When B2 lead selenide is calculated with r2SCAN+rVV10, the mean atomic volume is 26.1 Å³ per atom. As measured, PbSe (Fm-3m) has a volume of 28.67 Å³/atom (298 K, diffraction).
We ran r²SCAN on RbCu5S3 [Pmma] and found that its mean atomic volume is 18.0 Å³ per atom.
We ran HSE06+D3 on lanthanum sulfide bromide [Pbca] and found that its mean atomic volume is 28.2 Å³ per atom.
When MgB [R-3m] is calculated with r2SCAN+rVV10, the mean atomic volume is 12.6 Å³ per atom.
When CuFeO3 [P2/m] is calculated with r2SCAN+U, the mean atomic volume is 10.1 Å³ per atom.
When Li2Pd [P6/mmm] is calculated with r2SCAN+rVV10, the mean atomic volume is 13.7 Å³ per atom. Experiment gives Li2Pd (P6/mmm) a volume of 14.02 Å³/atom (diffraction).
We ran r2SCAN+rVV10 on ZnBe3Te4 [P-43m] and found that its mean atomic volume is 23.8 Å³ per atom.
When Na2Ca2Si5O13 [P-1] is calculated with r²SCAN, the mean atomic volume is 12.6 Å³ per atom.
When MgCr2O4 [Fd-3m] is calculated with r2SCAN+U, the mean atomic volume is 10.4 Å³ per atom. Experimentally, it has a volume of 10.33 Å³/atom (diffraction).
We ran r²SCAN on NaHf4N5 [Immm] and found that its mean atomic volume is 11.7 Å³ per atom.
We ran r²SCAN on MgIr2Si2 [I4/mmm] and found that its mean atomic volume is 15.7 Å³ per atom.
We ran r2SCAN+rVV10 on La5Sb4Te [Immm] and found that its mean atomic volume is 34.6 Å³ per atom.
When CrNb(P2O7)2 [P1] is calculated with r2SCAN+U, the mean atomic volume is 13.3 Å³ per atom.
We ran r2SCAN+U on copper molybdate-III and found that its mean atomic volume is 11.2 Å³ per atom. In the lab, CuMoO4 (P-1) shows a volume of 11.13 Å³/atom (diffraction).
When pyrochlore yttrium iridate is calculated with r²SCAN, the mean atomic volume is 11.9 Å³ per atom.
When Ni21Ge2B6 [Fm-3m] is calculated with r²SCAN, the mean atomic volume is 9.6 Å³ per atom.
We ran r²SCAN on Ti4NbGe3 [I4/mcm] and found that its mean atomic volume is 16.1 Å³ per atom.
When stannite Cu2CdSnTe4 is calculated with r2SCAN+rVV10, the mean atomic volume is 29.7 Å³ per atom.
We ran r²SCAN on Ir2InGa2 [P4/nmm] and found that its mean atomic volume is 17.1 Å³ per atom.
We ran r2SCAN+D4 on Sc2TeI2 [R-3m] and found that its mean atomic volume is 30.7 Å³ per atom.
When gallium antimonide is calculated with HSE06, the mean atomic volume is 28.9 Å³ per atom.
When MgCdGe2P4 [I-4] is calculated with r²SCAN, the mean atomic volume is 22.2 Å³ per atom.
We ran r2SCAN+rVV10 on SrNiPdBi2 [P21/m] and found that its mean atomic volume is 23.5 Å³ per atom.
We ran r2SCAN+rVV10 on TaSe3 [P21/m] and found that its mean atomic volume is 21.9 Å³ per atom.
When lanthanum dititanate pyrochlore is calculated with r²SCAN, the mean atomic volume is 12.9 Å³ per atom. Experiment gives La2Ti2O7 (P21) a volume of 12.65 Å³/atom (diffraction).
When ordered Mg0.2Zn0.8Te [P3m1] is calculated with HSEsol, the mean atomic volume is 28.9 Å³ per atom.
We ran r2SCAN+rVV10 on Sr2TeBr2 [R-3m] and found that its mean atomic volume is 36.8 Å³ per atom.
We ran r²SCAN on V6Ni16Si7 [Fm-3m] and found that its mean atomic volume is 11.5 Å³ per atom.
When orthorhombic TiNiSi [Pnma] is calculated with r²SCAN, the mean atomic volume is 13.0 Å³ per atom. Experiment gives it a volume of 13.19 Å³/atom (diffraction).
We ran HSEsol on CdAlSbTe [R3m] and found that its mean atomic volume is 31.1 Å³ per atom.
When Sr3Rh8B6 [Fmmm] is calculated with r²SCAN, the mean atomic volume is 14.0 Å³ per atom. Experiment gives it a volume of 13.92 Å³/atom (diffraction).
We ran r²SCAN on AgNiPd2O6 [C2/m] and found that its mean atomic volume is 13.1 Å³ per atom.